Simulation summary

Compound  Symmetry  Case  Functional  Remark  Result  observed
Mg2TeSe  P-6m2  -  PET-OMat-S (machine-learned potential)  -  modulus of rigidity (Hill average) 23.38 GPa; modulus of elasticity (Hill average) 61.01 GPa; second-order elastic constant C$_{11}$ 88.38 GPa; second-order elastic constant C$_{12}$ 36.45 GPa; second-order elastic constant C$_{13}$ 28.18 GPa; second-order elastic constant C$_{33}$ 107.3 GPa  -
orthorhombic CaSrAsBr  Pmm2  fixed SrCaAsI cell  GGA-PBEsol  -  modulus of rigidity (Hill average) 3.08 GPa; modulus of elasticity (Hill average) 8.64 GPa; Hill-averaged Poisson ratio 0.402; longitudinal sound velocity v$_l$ (polycrystalline) 2.632 km s⁻¹; shear sound speed (polycrystalline) 1.066 km s⁻¹  -
tetragonal ordered HgS$_{0.5}$Se$_{0.5}$  P$\bar{4}$m2  fixed Cd$_2$SSe cell  GGA-PBEsol  -  modulus of rigidity (Hill average) 11.83 GPa; modulus of elasticity (Hill average) 33.43 GPa; second-order elastic constant C$_{11}$ 87.91 GPa; second-order elastic constant C$_{12}$ 44.33 GPa; second-order elastic constant C$_{13}$ 59.04 GPa; second-order elastic constant C$_{33}$ 73.02 GPa  -
Ba2OsInO6  Fm-3m  -  GGA-PBEsol  not the ground state  modulus of rigidity (Hill average) 81.11 GPa; modulus of elasticity (Hill average) 207.9 GPa; second-order elastic constant C$_{11}$ 284.8 GPa; second-order elastic constant C$_{12}$ 96.02 GPa; second-order elastic constant C$_{44}$ 73.29 GPa; largest single-site spin moment (m$_{max}$) 1.272 μ_B  -
ZrWVC3  P3m1  -  PET-OMAD-S (machine-learned potential)  -  modulus of rigidity (Hill average) 170.9 GPa; modulus of elasticity (Hill average) 427.2 GPa; second-order elastic constant C$_{11}$ 502.4 GPa; second-order elastic constant C$_{12}$ 165.7 GPa; second-order elastic constant C$_{13}$ 192.8 GPa; second-order elastic constant C$_{33}$ 458.3 GPa  -
orthorhombic NbTa$_2$VO$_8$  Cmmm  -  CHGNet 0.3.0 (machine-learned potential)  -  modulus of rigidity (Hill average) 41.32 GPa; modulus of elasticity (Hill average) 114.1 GPa; Hill-averaged Poisson ratio 0.381; longitudinal sound velocity v$_l$ (polycrystalline) 5.446 km s⁻¹; shear sound speed (polycrystalline) 2.388 km s⁻¹; Debye temperature derived from elastic moduli 349.6 K  -
cubic ZrSiO$_4$  F$\bar{4}$3m  -  WC  -  modulus of rigidity (Hill average) 20.01 GPa; modulus of elasticity (Hill average) 56.48 GPa; second-order elastic constant C$_{11}$ 124.0 GPa; second-order elastic constant C$_{12}$ 96.96 GPa; second-order elastic constant C$_{44}$ 26.05 GPa  ZrSiO4 (I41/amd): shear modulus = 109.3 GPa (single crystal, 295 K, Voigt-Reuss-Hill average of measured adiabatic elastic constants); ZrSiO4 (phase not stated): Young's modulus = 195 GPa (298 K)
cubic Al$_4$HfBa  F$\bar{4}$3m  -  MACE-MPA-0 (machine-learned potential)  -  modulus of rigidity (Hill average) 36.41 GPa; modulus of elasticity (Hill average) 94.05 GPa; second-order elastic constant C$_{11}$ 122.8 GPa; second-order elastic constant C$_{12}$ 51.44 GPa; second-order elastic constant C$_{44}$ 36.90 GPa; Hill-averaged Poisson ratio 0.292  -
2H-GaAgO$_2$  P6$_3$/mmc  -  PET-OMAD-S (machine-learned potential)  -  modulus of rigidity (Hill average) 45.59 GPa; modulus of elasticity (Hill average) 124.0 GPa; second-order elastic constant C$_{11}$ 232.7 GPa; second-order elastic constant C$_{12}$ 84.98 GPa; second-order elastic constant C$_{13}$ 77.97 GPa; second-order elastic constant C$_{33}$ 418.6 GPa  -
cubic ordered Sn$_{0.125}$Si$_{0.875}$  P$\bar{4}$3m  fixed GeSi$_7$ cell  GGA-PBE  -  modulus of rigidity (Hill average) 53.73 GPa; modulus of elasticity (Hill average) 137.0 GPa; second-order elastic constant C$_{11}$ 155.2 GPa; second-order elastic constant C$_{12}$ 74.78 GPa; second-order elastic constant C$_{44}$ 65.22 GPa  -
antiperovskite ZnCo$_3$N  -  -  MACE-MPA-0 (machine-learned potential)  -  modulus of rigidity (Hill average) 88.79 GPa; modulus of elasticity (Hill average) 234.7 GPa; second-order elastic constant C$_{11}$ 351.2 GPa; second-order elastic constant C$_{12}$ 153.3 GPa; second-order elastic constant C$_{44}$ 82.62 GPa; Hill-averaged Poisson ratio 0.322  -
orthorhombic ZrSc$_2$As$_2$Se$_2$  Pmmm  -  PET-OMat-S (machine-learned potential)  -  modulus of rigidity (Hill average) 39.71 GPa; modulus of elasticity (Hill average) 102.7 GPa  -
trigonal GaYN$_2$  P3m1  -  LDA  -  modulus of rigidity (Hill average) 37.90 GPa; modulus of elasticity (Hill average) 104.1 GPa; second-order elastic constant C$_{11}$ 197.8 GPa; second-order elastic constant C$_{12}$ 95.50 GPa; second-order elastic constant C$_{13}$ 114.4 GPa  -
In2Al2As3Bi  Pm  -  PET-MAD-S 1.6 (machine-learned potential)  -  modulus of rigidity (Hill average) 27.44 GPa; modulus of elasticity (Hill average) 70.51 GPa; Hill-averaged Poisson ratio 0.285; longitudinal sound velocity v$_l$ (polycrystalline) 4.123 km s⁻¹; shear sound speed (polycrystalline) 2.262 km s⁻¹; Debye temperature derived from elastic moduli 248.0 K  -
cubic Hf$_4$CN$_3$  Pm$\bar{3}$m  -  PET-MAD-S 1.6 (machine-learned potential)  -  modulus of rigidity (Hill average) 154.5 GPa; modulus of elasticity (Hill average) 383.6 GPa; second-order elastic constant C$_{11}$ 552.0 GPa; second-order elastic constant C$_{12}$ 95.04 GPa; second-order elastic constant C$_{44}$ 118.3 GPa; Hill-averaged Poisson ratio 0.241  -
orthorhombic FeTeSe  Pmn2$_1$  -  MACE-MPA-0 (machine-learned potential)  -  modulus of rigidity (Hill average) 69.49 GPa; modulus of elasticity (Hill average) 161.5 GPa; Hill-averaged Poisson ratio 0.162; longitudinal sound velocity v$_l$ (polycrystalline) 4.704 km s⁻¹; shear sound speed (polycrystalline) 2.988 km s⁻¹; Debye temperature derived from elastic moduli 368.8 K  -
low quartz (SiO$_2$)  -  -  GGA-PBEsol  -  modulus of rigidity (Hill average) 39.33 GPa; modulus of elasticity (Hill average) 83.36 GPa; second-order elastic constant C$_{11}$ 75.33 GPa; second-order elastic constant C$_{12}$ 4.69 GPa; second-order elastic constant C$_{13}$ 8.24 GPa  shear modulus = 44.3 GPa (295 K, Voigt-Reuss-Hill average of measured elastic constants), Young's modulus = 76 GPa (quartz, single crystal, whisker, along whisker axis), C11 = 86.8 GPa (α quartz, single crystal), C12 = 7.09 GPa (α quartz, single crystal), C13 = 11.91 GPa (alpha quartz, single crystal)
rhombohedral ordered CdSe$_{0.5}$Te$_{0.5}$  R3m  -  bond-order (force field)  -  modulus of rigidity (Hill average) 17.63 GPa; modulus of elasticity (Hill average) 46.62 GPa; second-order elastic constant C$_{11}$ 68.33 GPa; second-order elastic constant C$_{12}$ 35.89 GPa; second-order elastic constant C$_{13}$ 28.26 GPa; second-order elastic constant C$_{33}$ 72.20 GPa  -
InAl2P2As  Imm2  -  GFN1-xTB (tight binding)  -  modulus of rigidity (Hill average) 25.75 GPa; modulus of elasticity (Hill average) 68.55 GPa  -
tetragonal ordered InP$_{0.5}$Sb$_{0.5}$  P$\bar{4}$m2  -  PET-OMAD-S (machine-learned potential)  -  modulus of rigidity (Hill average) 19.02 GPa; modulus of elasticity (Hill average) 51.66 GPa; second-order elastic constant C$_{11}$ 81.00 GPa; second-order elastic constant C$_{12}$ 60.63 GPa; second-order elastic constant C$_{13}$ 45.40 GPa; second-order elastic constant C$_{33}$ 82.40 GPa  -
rhombohedral ordered Zr$_{0.75}$Hf$_{0.25}$O$_2$  R$\bar{3}$m  -  SevenNet-0 (machine-learned potential)  -  modulus of rigidity (Hill average) 96.10 GPa; modulus of elasticity (Hill average) 252.9 GPa; second-order elastic constant C$_{11}$ 350.0 GPa; second-order elastic constant C$_{12}$ 151.5 GPa; second-order elastic constant C$_{13}$ 185.3 GPa; second-order elastic constant C$_{33}$ 314.9 GPa  -
trigonal Zn$_2$Be$_2$S$_3$Se  P3m1  -  SevenNet-0 (machine-learned potential)  -  modulus of rigidity (Hill average) 33.46 GPa; modulus of elasticity (Hill average) 86.53 GPa; second-order elastic constant C$_{11}$ 114.6 GPa; second-order elastic constant C$_{12}$ 51.07 GPa; second-order elastic constant C$_{13}$ 40.12 GPa; second-order elastic constant C$_{33}$ 135.9 GPa  -
TaMo3N4  P-3m1  -  MACE-MPA-0 (machine-learned potential)  -  modulus of rigidity (Hill average) 188.1 GPa; modulus of elasticity (Hill average) 491.0 GPa; second-order elastic constant C$_{11}$ 658.8 GPa; second-order elastic constant C$_{12}$ 293.7 GPa; second-order elastic constant C$_{13}$ 269.1 GPa; second-order elastic constant C$_{33}$ 815.2 GPa  -
Ti4Si3Ge  P2/m  -  PET-OMat-S (machine-learned potential)  -  modulus of rigidity (Hill average) 53.84 GPa; modulus of elasticity (Hill average) 140.8 GPa  -
PdPtNi2  Pmm2  -  EAM (force field)  -  modulus of rigidity (Hill average) 37.29 GPa; modulus of elasticity (Hill average) 104.8 GPa; Hill-averaged Poisson ratio 0.405; longitudinal sound velocity v$_l$ (polycrystalline) 4.136 km s⁻¹; shear sound speed (polycrystalline) 1.653 km s⁻¹; Debye temperature derived from elastic moduli 238.7 K  -
CuPt-ordered In2PAs  R3m  -  GGA-PBEsol  doubtful  modulus of rigidity (Hill average) 28.32 GPa; modulus of elasticity (Hill average) 73.29 GPa; second-order elastic constant C$_{11}$ 103.4 GPa; second-order elastic constant C$_{12}$ 42.30 GPa; second-order elastic constant C$_{13}$ 33.06 GPa; second-order elastic constant C$_{33}$ 110.1 GPa  -
zinc-blende BP  -  -  GFN1-xTB (tight binding)  -  modulus of rigidity (Hill average) 134.9 GPa; modulus of elasticity (Hill average) 317.2 GPa; second-order elastic constant C$_{11}$ 304.6 GPa; second-order elastic constant C$_{12}$ 92.12 GPa; second-order elastic constant C$_{44}$ 158.4 GPa; Hill-averaged Poisson ratio 0.175  shear modulus = 136 GPa, Young's modulus = 324 GPa, C11 = 315 GPa (zincblende), C12 = 100 GPa (293 K), C44 = 160 GPa (293 K), Poisson's ratio = 0.19
CsHgSb  P63/mmc  -  PBE+D3(BJ)  doubtful  modulus of rigidity (Hill average) 16.13 GPa; modulus of elasticity (Hill average) 39.78 GPa; second-order elastic constant C$_{11}$ 68.69 GPa; second-order elastic constant C$_{12}$ 28.63 GPa; second-order elastic constant C$_{13}$ 9.99 GPa; second-order elastic constant C$_{33}$ 25.08 GPa  -
orthorhombic In$_3$NPAs  Imm2  -  PBEsol+D3(BJ)  -  modulus of rigidity (Hill average) 29.76 GPa; modulus of elasticity (Hill average) 79.55 GPa; Hill-averaged Poisson ratio 0.336; Vickers hardness predicted by an empirical model 4.495 GPa; longitudinal sound velocity v$_l$ (polycrystalline) 4.577 km s⁻¹; shear sound speed (polycrystalline) 2.273 km s⁻¹  -
rhombohedral Fe$_3$Ru$_3$S$_8$  R$\bar{3}$m  -  MACE-MPA-0 (machine-learned potential)  -  modulus of rigidity (Hill average) 33.45 GPa; modulus of elasticity (Hill average) 91.09 GPa; second-order elastic constant C$_{11}$ 132.4 GPa; second-order elastic constant C$_{12}$ 76.39 GPa; second-order elastic constant C$_{13}$ 107.7 GPa; second-order elastic constant C$_{33}$ 188.2 GPa  -
rhombohedral TaBiSr$_2$O$_6$  R$\bar{3}$  -  SevenNet-0 (machine-learned potential)  -  modulus of rigidity (Hill average) 45.39 GPa; modulus of elasticity (Hill average) 121.8 GPa; second-order elastic constant C$_{11}$ 219.8 GPa; second-order elastic constant C$_{12}$ 116.8 GPa; second-order elastic constant C$_{13}$ 83.23 GPa; second-order elastic constant C$_{33}$ 170.2 GPa  -
hexagonal NbInC$_2$  P6$_3$mc  -  PET-OMAD-S (machine-learned potential)  -  modulus of rigidity (Hill average) 40.73 GPa; modulus of elasticity (Hill average) 111.6 GPa; second-order elastic constant C$_{11}$ 221.6 GPa; second-order elastic constant C$_{12}$ 139.6 GPa; second-order elastic constant C$_{13}$ 106.2 GPa; second-order elastic constant C$_{33}$ 169.4 GPa  -